- Gd2SiMoO8 [#82], -0.75% biaxial strain in the (001) plane: GGA-PBEsol ε_zz (z normal to the (001) plane) 0.685 %
- CrTiC2 [R-3m]: SevenNet-0 (machine-learned potential) isotropic shear modulus μ (Hill approximation) 103.8 GPa, polycrystalline Young's modulus (Hill) 275.8 GPa, single-crystal elastic constant C11 368.3 GPa, single-crystal elastic constant C12 170.4 GPa, single-crystal elastic constant C13 230.8 GPa, single-crystal elastic constant C33 462.6 GPa
- strontium aluminum tantalate [#123]: GGA-PBE lattice parameter along the a axis 3.962 Å, unit-cell edge length c 7.891 Å, crystal density 6.423 g/cm³, nearest-neighbor distance averaged over all atoms 2.103 Å, shortest Sr nearest-neighbour distance 2.613 Å, maximum first-shell bond length around strontium 2.992 Å
- iron monosilicide [#225]: r²SCAN (remark: not the ground state) magnetic moment 1.00 μB per atom; vs experimental value: FeSi (phase not stated): saturation moment per atom 0.1 μB (5 K, disordered alloy, per Fe atom, magnetisation measurements)
- chalcopyrite magnesium silicon phosphide: SevenNet-l3i5 (machine-learned potential) V/N 21.2 Å³ per atom; vs experimental value: volume 20.65 Å³/atom (diffraction)
- GaIn5Sb6 [#12], at 2 GPa: GGA-PBE (remark: doubtful) D(E) averaged from about 0.4 eV below to about 0.4 eV above E_F 0.531 states/eV per atom
- VSn2Se6, free-standing 2D crystal, +0.75% biaxial strain in its plane: MACE-MPA-0 (machine-learned potential) total energy per atom referenced to zero strain 0.880 meV/atom, mean normal membrane stress (tension positive) 0.441 N/m
- Ti2TaNbW4 [P2/m]: GGA-PBEsol formation enthalpy -0.03 eV/atom
- In2GaAl3S9, sheet, on the lattice of In2GaSb3S9: GGA-PBE (remark: doubtful) valence band maximum below the vacuum level 6.78 eV
- cubic cesium thallium trichloride [#225]: GGA-PBEsol V/N 33.1 Å³ per atom
- Li6SiWTe8 [#111], +1.6% biaxial strain in the (001) plane, other dimensions held: GGA-PBE total energy per atom referenced to zero strain 1.004 meV/atom, average in-plane stress (tensile positive) 0.270 GPa
- AlMo [#65]: r²SCAN v_t (polycrystal) 3.646 km s⁻¹, Debye characteristic temperature from elastic data 490.1 K
- InGa5Al2Se8 [P3m1], +3% biaxial strain in the (0001) plane, other dimensions held: PBE+D3(BJ) directionally averaged hole effective mass (harmonic mean) 0.195 m0, total energy per atom referenced to zero strain 14.57 meV/atom, average in-plane stress (tensile positive) 2.959 GPa
- zirconium germanate [#115]: GGA-PBE V/N 11.0 Å³ per atom; vs experimental value: ZrGeO4 (I41/a): volume 10.41 Å³/atom (diffraction)
- Mo3Fe3Ge2 [Pmmm], -1.5% uniaxial strain along [100]: GGA-PBE computed E_gap 0.00 eV
- MoW3Se8 [#44], +0.5% biaxial strain in the (001) plane: r2SCAN+rVV10 directionally averaged hole effective mass (harmonic mean) 0.820 m0
- MoWO6 [#25]: GGA-PBEsol maximum first-shell bond length around molybdenum 1.900 Å
- PbZrBa2O6 [#123]: SevenNet-0 (machine-learned potential) single-crystal elastic constant C44 63.63 GPa
- hcp iridium [#194]: GGA-PBE V/N 14.6 Å³ per atom; vs experimental value: Ir (Fm-3m): volume 14.15 Å³/atom (diffraction)
- Pt3HgO6 [Cmmm]: MACE-MPA-0 (machine-learned potential) (remark: without LO-TO splitting) ω_max(Γ) 590 1/cm
- Zn3Hg3Mg2S8 [#156], -1% biaxial strain in the (0001) plane: GLLB-SC computed minimum direct band gap 1.202 eV
- Sn2GeSiO8 [#10], +1.5% biaxial strain in the (001) plane: GGA-PBEsol V/N 10.5 Å³ per atom
- Sn3GeO8 [#71]: TPSS effective mass of electrons 0.19 m0
- AlGaMn6 [#65], +2.4% biaxial strain in the (001) plane, other dimensions held: GGA-PBEsol D(E) averaged from about 0.2 eV below to about 0.2 eV above E_F 0.886 states/eV per atom, spin polarization around the Fermi energy -52.32 %, maximum atom-resolved spin moment 2.720 μ_B, average in-plane stress (tensile positive) 7.635 GPa